{"formula": "Ti2ZnBr4", "sg": "C2/m", "xc": "r2SCAN+rVV10", "atomic volume [Å³ per atom]": 27.1}
{"formula": "tetragonal TiNbSn2As2", "sg": "P4mm", "xc": "RPA@r2SCAN", "formation energy from the elements [eV/atom]": -0.26}
{"formula": "rhombohedral MgIn2HfO6", "sg": "R-3", "xc": "DFT (PBEsol)", "calculated minimum direct energy gap [eV]": 2.615}
{"formula": "cubic CsNa2Bi", "sg": "Fm-3m", "xc": "r2SCAN meta-GGA", "calculated minimum direct energy gap [eV]": 0.659}
{"formula": "CH4N2Se", "sg": "Pmc21", "xc": "TASK", "remark": "doubtful", "reciprocal of the direction-averaged inverse hole effective mass [m₀]": 1.367}
{"formula": "D03 Fe3Si", "xc": "DFT (PBEsol)", "atomic volume [Å³ per atom]": 10.6, "measured": "volume = 11.24 Å³/atom (diffraction)"}
{"formula": "CuAlSTe", "sg": "P1", "xc": "B1WC", "remark": "doubtful: it includes the strain energy of another functional's geometry", "relative energy E_rel (reference: I212121 ordering) [meV atom⁻¹]": 45.08}
{"formula": "BeMg3S2Se2", "sg": "R3m", "case": "-2.25% biaxial strain in the (10-10) plane", "xc": "HSE06 hybrid DFT", "effective mass of electrons [m₀]": 0.26}
{"formula": "orthorhombic In2Te", "sg": "Cmcm", "case": "at 1 GPa", "xc": "r2SCAN meta-GGA", "length of lattice vector a [angstrom]": 4.351, "b-axis lattice constant [angstrom]": 13.04, "lattice constant c [angstrom]": 6.307, "density ρ [g cm⁻³]": 6.630, "mean nearest-neighbor separation [angstrom]": 3.058, "minimum first-shell distance around In [angstrom]": 3.048, "measured": "In2Te (phase not stated) at ambient pressure: density = 6.47 g/cm³"}
{"formula": "rhombohedral NbBi6O12", "sg": "R-3", "xc": "SevenNet-l3i5 (machine-learned potential)", "elastic stiffness c44 [GPa]": 30.28, "ν_VRH": 0.329, "polycrystalline longitudinal sound velocity [km s⁻¹]": 3.883, "aggregate shear-wave velocity VS [km s⁻¹]": 1.961, "Debye temperature from elastic constants [K]": 262.1}
{"formula": "tetragonal LaFeCN", "sg": "P4/nmm", "xc": "r2SCAN meta-GGA", "formation energy from the elements [eV/atom]": -0.56}
{"formula": "triclinic C2H8ClNOGe", "sg": "P-1", "xc": "r2SCAN+rVV10", "formation energy from the elements [eV/atom]": -0.25}
{"formula": "rhombohedral Sc4PtNi2Ga", "sg": "R-3m", "xc": "DFT (PBEsol)", "elastic stiffness c33 [GPa]": 190.0, "elastic stiffness c44 [GPa]": 40.28, "ν_VRH": 0.330, "polycrystalline longitudinal sound velocity [km s⁻¹]": 5.031, "aggregate shear-wave velocity VS [km s⁻¹]": 2.537, "Debye temperature from elastic constants [K]": 332.1}
{"formula": "rhombohedral Mg4Au3Ga", "sg": "R-3m", "xc": "DFT (PBEsol)", "bulk elastic modulus [GPa]": 81}
{"formula": "tetragonal IrRhGe4", "sg": "P4/mmm", "xc": "SCAN", "near-Fermi-level density of states (DOS, window half-width ≈ 0.2 eV) [states/eV per atom]": 0.369}
{"formula": "monoclinic CaGa4O7", "sg": "C2/c", "case": "+2.4% uniaxial strain along [100]", "xc": "DFT (PBEsol)", "energy difference ΔE with respect to the unstrained lattice [meV atom⁻¹]": 2.066, "uniaxial stress (tension positive) [GPa]": 2.196}
{"formula": "rhombohedral Ti2Co3Cu", "sg": "R-3m", "xc": "r2SCAN meta-GGA", "remark": "doubtful", "elastic stiffness c13 [GPa]": 86.71, "elastic stiffness c33 [GPa]": 250.2, "elastic stiffness c44 [GPa]": 34.74, "maximum atom-resolved spin moment [Bohr magnetons]": 1.604, "ν_VRH": 0.328, "polycrystalline longitudinal sound velocity [km s⁻¹]": 5.834}
{"formula": "rhombohedral Mg2GaAl3O8", "sg": "R3m", "case": "+1.2% biaxial strain in the (10-10) plane", "xc": "DFT (PBEsol)", "reciprocal of the direction-averaged inverse hole effective mass [m₀]": 1.595, "energy difference ΔE with respect to the unstrained lattice [meV atom⁻¹]": 2.886, "mean in-plane stress (negative in compression) [GPa]": 4.240}
{"formula": "hexagonal PuBr3", "sg": "P63/m", "xc": "DFT (PBEsol)", "remark": "doubtful", "near-Fermi-level density of states (DOS, window half-width ≈ 0.2 eV) [states/eV per atom]": 2.288, "spin polarization P close to the Fermi level [%]": 100}
{"formula": "tetragonal ZrFePd2", "sg": "I4/mmm", "xc": "HSEsol", "atomic volume [Å³ per atom]": 15.5}
{"formula": "tetragonal SrNbAsO2", "sg": "P4/mmm", "xc": "MACE-MPA-0 (machine-learned potential)", "atomic volume [Å³ per atom]": 17.7}
{"formula": "cubic ordered Ba0.25Ca0.75O", "sg": "Pm-3m", "xc": "WC", "bulk elastic modulus [GPa]": 99}
{"formula": "rhombohedral MgZnBi4Se8", "sg": "R3m", "case": "on the lattice of MgZnIn4Se8", "xc": "r2SCAN50", "calculated band-gap energy [eV]": 2.14}
{"formula": "orthorhombic BS", "sg": "Fmm2", "xc": "HSE06 hybrid DFT", "calculated band-gap energy [eV]": 2.99, "measured": "BS (rhombohedral (r-BS), R-3m): optical gap = 3.1 eV (powder, absorption onset at 400 nm, p-type, UV-vis absorption)"}
{"formula": "orthorhombic Nb2Ni5Al", "sg": "Pmmm", "xc": "PET-OMat-S (machine-learned potential)", "remark": "doubtful: it relaxed to a cell whose proportions differ from the given one's by over 8%; without LO-TO splitting", "highest optical phonon frequency at Γ [cm^-1]": 341}
{"formula": "triclinic MgCd2Zn2O5", "sg": "P1", "case": "Cm order", "xc": "HSE06 hybrid DFT", "relative energy E_rel (reference: Imm2 ordering) [meV atom⁻¹]": 6.576}
{"formula": "TiNiGe", "sg": "P-6m2", "xc": "HSE06 hybrid DFT", "atomic volume [Å³ per atom]": 13.6}
{"formula": "tetragonal RbLiZnTe2", "sg": "I-4m2", "xc": "PET-OMAD-S (machine-learned potential)", "formation energy from the elements [eV/atom]": -0.84}
{"formula": "KSnSb", "sg": "P63mc", "xc": "rSCAN", "effective mass of electrons [m₀]": 0.10}
{"formula": "monoclinic Ba2Mg4CoPt", "sg": "Pm", "xc": "MACE-MPA-0 (machine-learned potential)", "formation energy from the elements [eV/atom]": -0.23}
{"formula": "tetragonal Mg2TiNbIr2Zn2", "sg": "P-4m2", "xc": "r2SCAN meta-GGA", "bulk elastic modulus [GPa]": 156}
{"formula": "orthorhombic U", "sg": "Cmcm", "xc": "BEEF-vdW", "near-Fermi-level density of states (DOS, window half-width ≈ 0.2 eV) [states/eV per atom]": 2.347, "Fermi-surface average of vF [10⁵ m/s]": 2.533, "G_VRH [GPa]": 108.0, "Young's modulus (Voigt–Reuss–Hill average) [GPa]": 254.3, "ν_VRH": 0.178, "polycrystalline longitudinal sound velocity [km s⁻¹]": 3.752, "measured": "shear modulus = 84.4 GPa (single crystal, 300 K, isotropic average of measured single-crystal elastic constants), Young's modulus = 208 GPa, Poisson's ratio = 0.25, longitudinal speed of sound = 3370 m/s (α)"}